Computed values

r²SCAN run on calcium peroxide in I4_1/acd finished: volume = 12.6 Å³/atom
r2SCAN+rVV10 run on Mg2 Pt3 Se6 Tl2 in R-3m finished: formation energy = -0.78 eV/atom
HSE06 run on B1 Ba1 Bi1 S4 in P2_1/m finished: calculated band gap = 2.29 eV; vs measured: B1 Ba1 Bi1 S4 (C2/m): band gap 2.34 eV (experimental value quoted from Geng et al.)
HSE06 run on F1 Li1 S1 Sr1 in P4/nmm finished: formation energy = -2.65 eV/atom